Simulation summary

Formula	Symmetry	Theory	Remark	Formation energy [eV/atom]	expt.
In3BiSb2S6	Cm	r²SCAN+rVV10	-	-0.4	-
SiTeI	C2/m, No. 12	HSE06+D3(BJ)	-	-0.3	-
BeZn$_4$Se$_3$Te$_2$	Imm2, No. 44	MS-PBEl	doubtful: it includes the strain energy of another functional's geometry	-0.5	-
Ta2V2Si4AsP3	I4mm	r2SCAN	-	-0.5	-
Rb$_2$AgTaS$_4$	Fddd, No. 70	PBEsol	-	-1.1	-
Ca$_3$Ag$_6$SnSi$_5$	Fmm2, No. 42	PBEsol	-	-0.3	-
HfNb2Se6	C2/m	rev-vdW-DF2	doubtful: it includes the strain energy of another functional's geometry	-1.0	-
Cs$_3$Bi$_2$Cl$_9$	P321, No. 150	PET-OMAD-S+D3(BJ) (machine-learned potential)	doubtful	-1.6	-
Hf$_4$Pt$_4$Zn$_3$Cd	P$\bar{1}$, No. 2	PBEsol	-	-0.8	-
YbHg$_2$	P6/mmm, No. 191	PBEsol	-	-0.5	-
RhMn$_3$Te$_8$	R$\bar{3}$m, No. 166	PBEsol	doubtful: it includes the strain energy of another functional's geometry	-0.2	-
TaMo$_3$Se$_8$	P$\bar{6}$m2, No. 187	r2SCAN	doubtful: it includes the strain energy of another functional's geometry	-0.8	-
LaZn$_4$	Cmcm, No. 63	r2SCAN	-	-0.4	formation enthalpy = -162 kJ/mol (give or take 0.031, at 298 K, by solution calorimetry in tin)
Mo$_2$VSe$_5$Te	Cm, No. 8	OFR2	doubtful: it includes the strain energy of another functional's geometry	-0.7	-
Zr$_4$I$_4$Br$_3$Cl	P1, No. 1	LDA	doubtful: it includes the strain energy of another functional's geometry	-1.5	-
CaSn2	R-3m	r2SCAN	-	-0.5	-
La$_2$Nb$_2$O$_5$S$_2$	I4/mmm, No. 139	HSE06	-	-2.7	-
Nb$_3$MoRu$_2$	P4/mmm, No. 123	rev-vdW-DF2	doubtful: it includes the strain energy of another functional's geometry	-0.2	-
Cu$_2$SiTe$_3$	Cc, No. 9	LDA	doubtful: it includes the strain energy of another functional's geometry	0.1	-
Sc4Cu4Al4In3Sn	Immm	MACE-MPA-0 (machine-learned potential)	-	-0.3	-
In3Cu2Co2Sb3	P3m1	PBEsol	-	0.0	-
VWGeSi$_3$	Amm2, No. 38	PBEsol	-	-0.4	-
Ga$_7$AlP$_4$As$_4$	P3m1, No. 156	HSE06	doubtful: it includes the strain energy of another functional's geometry	-0.5	-
Ca$_6$CuPtAu	P312, No. 149	PBEsol	-	-0.4	-